Crystal; Space group; Case; measured; Functional; Remark; Result
double perovskite Ba2ScNbO6; Fm-3m; -0.8% biaxial strain in the (001) plane; -; DFT-HSE06; -; calculated Eg (direct) 4.231 eV
ZrTiSe4; P21/m; -; -; DFT-HSE06; -; calculated Eg (direct) 0.946 eV
HgZnS2; Cm; uniaxial strain ε = +1.5% along [010]; -; DFT-PBEsol; -; calculated Eg (direct) 0.499 eV
W2MnFe; P4/mmm; in the unit cell of V2MnFe; -; DFT-PBE; -; "density of states N(E) averaged over approximately EF ± 0.2 eV 0.982 states/eV per atom; spin polarization near EF 27.51 %; largest local magnetic moment (spin contribution) 1.484 Bohr magnetons"
In2Ga3P2As3; Imm2; at 4 GPa; -; DFT-PBEsol; -; calculated Eg (direct) 0.568 eV
ZnSiCl6; P-3; -; -; PET-MAD-S 1.6 (machine-learned potential); -; "ω_max(Γ) of the simulation cell 565.2 cm-1; energy relative to the R-3 ordering -42.60 meV/atom"
Hf3ZrS6Se2; Pm; +3% isotropic strain within the (001) plane; -; DFT (LDA); -; "hole effective mass mh* harmonically averaged over directions 0.517 m0; energy difference ΔE with respect to the unstrained lattice 19.63 meV/atom; half-trace of the in-plane stress tensor (compression negative) 4.724 GPa"
NiGa2O4 (nickel gallium oxide); R3m; uniaxial strain ε = +2.25% along [0001]; -; DFT-PBEsol; -; largest local magnetic moment (spin contribution) 1.442 Bohr magnetons
Be3HgO4; I-42m; -; -; revPBE; -; calculated Eg (direct) 1.795 eV
tetragonal WSi2; I4/mmm; -; volume = 13.48 Å³/atom (diffraction); MACE-MPA-0 (machine-learned potential); -; V/N 13.5 Å³/atom
Li2N2S3O3; C2; +2% [100] uniaxial strain, lateral dimensions fixed; -; DFT (LDA); -; conduction-band effective mass 1.19 m0
B2 LaHg; -; -; -; DFT-PBE; -; compression modulus 50 GPa
Ge3Si3Sb8; Pm; -; -; PBE+D3; doubtful; density of states N(E) averaged over approximately EF ± 0.4 eV 0.311 states/eV per atom
ScNbO4 (scandium orthoniobate); P21; -; -; SevenNet-l3i5 (machine-learned potential); -; enthalpy of formation -2.97 eV atom⁻¹
Cu2In2O5; P63/mmc; -; -; RPBE; -; magnetization M 0.22 μB/atom
marcasite-type osmium diantimonide; -; uniaxial strain ε = +2% along [100]; "OsSb2 (Pnnm): a = 5.938, b = 6.696, c = 3.204 Å (298 K, diffraction, on the paper's own axes); unstrained OsSb2 (loellingite, Pnnm): density = 11.31 g/cm³"; DFT-r2SCAN; -; "unit-cell parameter a 6.085 angstrom; unit-cell parameter b 6.690 angstrom; cell length c 3.220 angstrom; mass per unit volume 10.99 g cm⁻³; mean distance to the closest neighbouring atom 2.649 angstrom; minimum distance from Sb to its nearest neighbors 2.649 angstrom"
Sn2S3Se; P3m1; -; -; PBE+D3(BJ); -; conduction-band effective mass 0.33 m0
YHg; R-3m; -; -; DFT (LDA); -; "longitudinal wave velocity of the polycrystalline aggregate 3.333 km s⁻¹; transverse sound velocity vt of the polycrystalline aggregate 1.623 km s⁻¹; ΘD (elastic) 183.8 K"
MgZnO2; Pmn21; -; -; MACE-MPA-0 (machine-learned potential); -; enthalpy of formation -2.17 eV atom⁻¹
AuLiGa; F-43m; -; -; MACE-MPA-0 (machine-learned potential); -; lowest Γ-point phonon frequency excluding acoustic modes (imaginary reported as negative) 117.3 cm-1
Al5InN6; P31m; -; -; DFT-HSE06; -; calculated Eg (direct) 4.198 eV
rock salt hafnium(III) nitride; -; -; -; rSCAN; -; "density of states N(E) averaged over approximately EF ± 0.2 eV 0.302 states/eV per atom; average Fermi velocity 10.99 10⁵ m/s"
MgSn3O4; P4mm; -; -; DFT (LDA); -; hole effective mass mh* harmonically averaged over directions 0.993 m0
Sr2ZrNbO6; P4/mmm; -; -; DFT-r2SCAN; -; density of states N(E) averaged over approximately EF ± 0.2 eV 0.221 states/eV per atom